First-principles data

triclinic Na2ZrGe2O7 (No. 2); DFT-r2SCAN; hole effective mass along a direction 19° from [101]: 2.9 m₀; hole effective mass along a direction 27° from [1−10]: 5.7 m₀; hole effective mass along a direction 18° from [110]: 25 m₀
trigonal AgCoRuF6 (No. 163); r2SCAN+U; hole effective mass m_h* in the (001) plane: 16 m₀
monoclinic C5H6N4O (No. 14); r2SCAN+rVV10; b-axis hole mass m_h,b: 4.5 m₀; effective mass of holes at 4° to the a-axis: 15 m₀; effective hole mass along a direction tilted 4° from the normal to the a–b plane: 37 m₀
monoclinic bismuth diselenide (No. 12); r2SCAN+rVV10; effective hole mass along a direction tilted 10° from the normal to the b–c plane: 0.37 m₀; b-axis hole mass m_h,b: 0.47 m₀; hole mass 10° off the c-axis: 0.90 m₀
AgSbAsO6 (C2/c); DFT-r2SCAN; hole effective mass along a direction 3° from [10−1]: 1.1 m₀; b-axis hole mass m_h,b: 1.5 m₀; effective hole mass along a direction tilted 24° from the normal to the b–c plane: 2.1 m₀
monoclinic samarium orthoniobate; DFT-r2SCAN; effective hole mass along a direction tilted 10° from the normal to the a–b plane: 1.3 m₀; effective mass of holes at 10° to the a-axis: 2.0 m₀; b-axis hole mass m_h,b: 6.9 m₀
WS2 (P-6m2); r2SCAN+rVV10; hole effective mass m_h* in the (001) plane: 0.71 m₀; c-axis hole effective mass: 0.99 m₀ [lab value: WS2 (single layer, P63/mmc): hole mass 0.4 m_e (monolayer, film, 110 K, ARPES)]
rhombohedral K2Th(BO3)2 (No. 166); DFT-r2SCAN; hole effective mass m_h* in the (001) plane: 1.9 m₀; c-axis hole effective mass: 17 m₀
rhombohedral HoBiCd2O6 (No. 146); DFT-r2SCAN; hole effective mass m_h* in the (001) plane: 4.3 m₀; c-axis hole effective mass: 4.6 m₀
CsRbSeS (P3m1); r2SCAN+rVV10; hole effective mass m_h* in the (001) plane: 8.9 m₀; c-axis hole effective mass: 0.96 m₀
orthorhombic KTb2CuS4 (No. 63); DFT-r2SCAN; hole eff. mass (a direction): 0.45 m₀; c-axis hole effective mass: 1.5 m₀; b-axis hole mass m_h,b: 5.2 m₀
triclinic Mg2FeO3 (No. 2); r2SCAN+U; hole effective mass along a direction 14° from [111]: 4.3 m₀; hole effective mass along a direction 16° from [1−10]: 14 m₀; hole effective mass along a direction 9° from [11−1]: 29 m₀
Pb2SnS4 (Cmmm); r2SCAN+rVV10; c-axis hole effective mass: 0.19 m₀; hole eff. mass (a direction): 0.42 m₀; b-axis hole mass m_h,b: 1.2 m₀
Ba4BiSbO (I4mm); r2SCAN+rVV10; hole effective mass m_h* in the (001) plane: 0.24 m₀; c-axis hole effective mass: 2.4 m₀
C11H12N2O4S (P-1); r2SCAN+rVV10; hole effective mass along a direction 10° from [10−1]: 6.7 m₀; hole effective mass along a direction 24° from [101]: 7.2 m₀; hole effective mass at 15° from the b axis: 26 m₀
hexagonal Ba3Sr3As2P4 (No. 189); r2SCAN+rVV10; hole effective mass m_h* in the (001) plane: 1.5 m₀; c-axis hole effective mass: 0.51 m₀
monoclinic C16H12N6O6 (No. 14); r2SCAN+rVV10; hole eff. mass (a direction): 1.3 m₀; b-axis hole mass m_h,b: 7.5 m₀
triclinic C8H14Cl2N10 (No. 2); r2SCAN+rVV10; hole effective mass along a direction 10° from [111]: 1.4 m₀; effective mass of holes at 7° to the a-axis: 5.6 m₀; hole effective mass along a direction 15° from [01−1]: 32 m₀
orthorhombic RbNa2AuO2 (No. 58); DFT-r2SCAN; hole eff. mass (a direction): 12 m₀; c-axis hole effective mass: 14 m₀; b-axis hole mass m_h,b: 19 m₀
FrMgSb (P4/nmm); r2SCAN+rVV10; hole effective mass m_h* in the (001) plane: 0.46 m₀; c-axis hole effective mass: 4.3 m₀
orthorhombic SrZn2Ti2O7 (No. 44); DFT-r2SCAN; hole eff. mass (a direction): 1.8 m₀; b-axis hole mass m_h,b: 24 m₀
monoclinic dirubidium molybdate; DFT-r2SCAN; effective hole mass along a direction tilted 32° from the normal to the b–c plane: 4.8 m₀; hole mass 32° off the c-axis: 7.0 m₀; b-axis hole mass m_h,b: 12 m₀
CsNaTc2O8 (R-3m); DFT-r2SCAN; hole effective mass m_h* in the (001) plane: 5.6 m₀; c-axis hole effective mass: 8.9 m₀
KTiCl3 (P1); r2SCAN+U+rVV10; hole eff. mass (a direction): 6.7 m₀